DFT results

| Compound | Space group | System | Method | Remark | Result | measured |
|---|---|---|---|---|---|---|
| Cd3Pr | Fm-3m, cubic | - | DFT (PBE) | not the ground state | magnetic moment 0.60 μB per atom | - |
| PtNiAl3 | P3m1, trigonal | (11-20) facet, d_slab = 6.2 Å | DFT (PBEsol) | - | density of states within about 0.2 eV of the Fermi level 0.394 states/eV per atom | - |
| Sr2HfZrN4 | C2/m, monoclinic | (010) facet, d_slab = 8.3 Å | DFT (LDA) | doubtful: it includes the strain energy of another functional's geometry | surface energy 2.02 J/m² | - |
| C54 TiSi2 | - | (001) facet, d_slab = 6.4 Å | DFT (PBEsol) | - | work function 3.83 eV | TiSi2 (Fddd): work function = 3.95 eV |
| δ′-NbN | P63/mmc | (10-10) surface, 10.2 Å film | DFT (PBEsol) | - | work function 3.75 eV | NbN (phase not stated): work function = 3.92 eV |
| TiSiC2 | R3m, rhombohedral | Zr_Ti, (0001) biaxial strain ε_∥ = -1% (ordered-cell indexing), 1 of 16 sublattice sites | MACE-MPA-0 (machine-learned potential) | - | substitution energy 0.55 eV | - |
| CoFe | C2/m, monoclinic | - | MEAM (force field) | - | volume 11.4 Å³ per atom | CoFe (Pm-3m): volume = 11.66 Å³/atom (diffraction) |
| wurtzite MgSe | - | (11-20) facet, d_slab = 4.2 Å | PW91 | - | computed band gap 3.35 eV | bulk MgSe (zinc blende, F-43m): band gap = 4.05 eV (300 K) |
| Pt3Zn2Ni | C2/m, monoclinic | - | DFT (PBE) | - | mean distance from Zn to its 12 nearest neighbours 2.731 Å; mean distance from Ni to its 12 nearest neighbours 2.710 Å | - |
| HfZr | P-6m2, hexagonal | Na_Zr, 1 out of 18 | DFT (r2SCAN) | - | density of states within about 0.4 eV of the Fermi level 0.864 states/eV per atom | - |
| InGa5AsP2Sb3 | Cm, monoclinic | - | DFT (PBE) | - | volume 26.7 Å³ per atom | - |
| IrCo2Ni3Al6 | Fmmm, orthorhombic | Cu_Ni (8-fold site), 1 out of 6 | DFT (PBE) | - | substitution energy 0.87 eV | - |
| AlInGa4P4As2 | Cm, monoclinic | (010) facet, d_slab = 11.9 Å | DFT (PBE) | - | ionization energy 5.13 eV | - |
| In4Ga4S3Se5 | Pm, monoclinic | - | PBEsol+D3(BJ) | doubtful: it includes the strain energy of another functional's geometry | formation energy -0.52 eV per atom | - |
| Ru2CoCuAl2 | Cmmm, orthorhombic | (100) facet, d_slab = 6.2 Å | DFT (PBE) | - | work function 4.69 eV | - |
| ZrNbCN | R3m, rhombohedral | - | DFT (LDA) | - | density of states within about 0.4 eV of the Fermi level 0.318 states/eV per atom | - |
| HfNb2VC4 | R3m, rhombohedral | (11-20) facet, d_slab = 7.9 Å | PET-MAD-S 1.6 (machine-learned potential) | - | surface energy 3.49 J/m² | - |
| griceite (LiF) | - | (110) facet, d_slab = 10.1 Å | DFT (PBE) | - | ionization energy 7.19 eV | LiF (Fm-3m): ionisation energy = 12 eV (approximate value, top of F 2p valence band) |
| LiAgTe | F-43m, cubic | (110) facet, d_slab = 6.9 Å | DFT (PBEsol) | - | electron affinity 3.63 eV | - |
| Sc2TaNbO8 | P2, monoclinic | - | DFT (PBEsol) | - | lattice constant a 4.808 Å; lattice constant b 5.673 Å; lattice constant c 5.090 Å | - |
| CdGe3S4 | R3m, rhombohedral | - | DFT (r2SCAN) | doubtful: it includes the strain energy of another functional's geometry | energy of mixing from GeS and CdS in the R3m structure -9.347 meV/atom | - |
| WTa | Cmmm, orthorhombic | (010) facet, d_slab = 13.7 Å | PET-MAD-S 1.6 (machine-learned potential) | - | surface energy 2.91 J/m² | - |
| B2PAs | P-4m2 | neutral H interstitial, 32-atom cell, from the pure elements | DFT (PBEsol) | - | formation energy 2.23 eV | - |
| ZrAlC2 | P4/mmm | (110) surface, 6.8 Å film | DFT (PBEsol) | - | mean distance to the nearest neighbour 2.165 Å; distance between the film's outermost nuclei 4.609 Å; shortest distance between two atoms 2.044 Å | - |
| Sc3AlN4 | C2/m, monoclinic | (010) facet, d_slab = 4.6 Å | DFT (r2SCAN) | - | mean distance to the nearest neighbour 2.016 Å; distance between the film's outermost nuclei 3.102 Å; shortest distance between two atoms 1.847 Å | - |
| ZrNCl | - | 2D slab | DFT (PBEsol) | - | electron affinity 4.73 eV | - |
| monoclinic InGaO3 | - | (100) facet, d_slab = 12.7 Å | HSE06@PBE | doubtful: differences from other cells or methods may come from unequal k-meshes, smearings or other settings | computed band gap 3.41 eV | bulk InGaO3 (β-Ga2O3 type, C2/m): band gap = 3.3 eV (approximate) |
| W3Re | Pm-3n, cubic | V_W[0], supercell of 32 atoms, under rhenium-rich conditions | PET-OMAD-S (machine-learned potential) | - | formation energy 3.44 eV | - |
| TiTaCN | R3m, rhombohedral | V_Ti[0], 28-atom host supercell, chemical potentials taken from the elemental phases | r2SCAN+SOC | doubtful: it includes the strain energy of another functional's geometry | formation energy 3.81 eV | - |
| Mo4S3Te5 | Pm, monoclinic | - | rev-vdW-DF2 | - | hole mass (harmonic mean over directions) 1.829 m_e | - |
| Pt2Pd3 | Immm, orthorhombic | - | LDA (VWN) | - | density of states within about 0.2 eV of the Fermi level 2.000 states/eV per atom | - |
| tetragonal SnO | - | 2D slab, thickness of 2 layers | r2SCAN+rVV10 | - | ionization energy 4.71 eV | SnO (P4/nmm): ionisation energy = 4.65 eV (film, p-type, measured in air, photoelectron spectroscopy in air) |